First-principles data

When orthorhombic MgGeN<sub>2</sub> is calculated with RS-DDH, the computed largest energy gap near the Fermi level is 4.641 eV and the computed occupied-unoccupied gap is 4.641 eV. When MgGeN2 (Pna21) is measured, the band gap is 4.28 eV (film, optical transmittance). When a neutral vacancy on the oxygen sublattice (site 4 of 7) in monoclinic Zn<sub>4</sub>Cd<sub>2</sub>MgO<sub>7</sub> [Cm] (cell size N<sub>atoms</sub> = 42) is calculated with DD-r²SCANH, the computed largest energy gap near the Fermi level is 2.208 eV and the computed occupied-unoccupied gap is 2.208 eV. We ran r²SCAN+rVV10 on boron at the zinc position in orthorhombic ZnGeO<sub>3</sub> [Pnma] (site fraction 1/8) and found that its computed largest energy gap near the Fermi level is 2.428 eV and its computed occupied-unoccupied gap is 0.000 eV. When a neutral vacancy on the oxygen sublattice (3-fold site) in trigonal MnBaS<sub>2</sub>O<sub>8</sub> [P321] (cell size N<sub>atoms</sub> = 36) is calculated with HISS (remark: doubtful: the cells may differ in a second way, such as a distortion that only some of them made, so their differences needn't come from the stated change), the computed largest energy gap near the Fermi level is 6.904 eV and the computed occupied-unoccupied gap is 6.904 eV. We ran HSE06 hybrid DFT on arsenic at the selenium position (site 3 of 3) in trigonal ordered Mg<sub>0.5</sub>Zn<sub>0.5</sub>S<sub>0.625</sub>Se<sub>0.375</sub> [P3m1] (site fraction 1/9) and found that its computed largest energy gap near the Fermi level is 1.662 eV, its computed occupied-unoccupied gap is 0.000 eV, its net spin magnetic moment per cell is 1 Bohr magnetons and its maximum spin magnetic moment on a single atom is 0.329 Bohr magnetons. When trigonal ordered In<sub>0.125</sub>Ga<sub>0.75</sub>Al<sub>0.125</sub>N [P3m1] is calculated with HSE06 hybrid DFT, the computed largest energy gap near the Fermi level is 2.091 eV and the computed occupied-unoccupied gap is 2.091 eV. We ran N12 on Pb substituting for Sr (12-fold site) in Ruddlesden–Popper Sr3Ti2O7 [I4/mmm] (1 in 12) and found that its computed largest energy gap near the Fermi level is 1.855 eV and its computed occupied-unoccupied gap is 1.855 eV. Experiment gives undoped Sr3Ti2O7 (layered perovskite, I4/mmm) a band gap of 3.2 eV. We ran r2SCAN meta-GGA on Na2Al2SSe3 [C2] and found that its computed largest energy gap near the Fermi level is 3.534 eV and its computed occupied-unoccupied gap is 3.534 eV.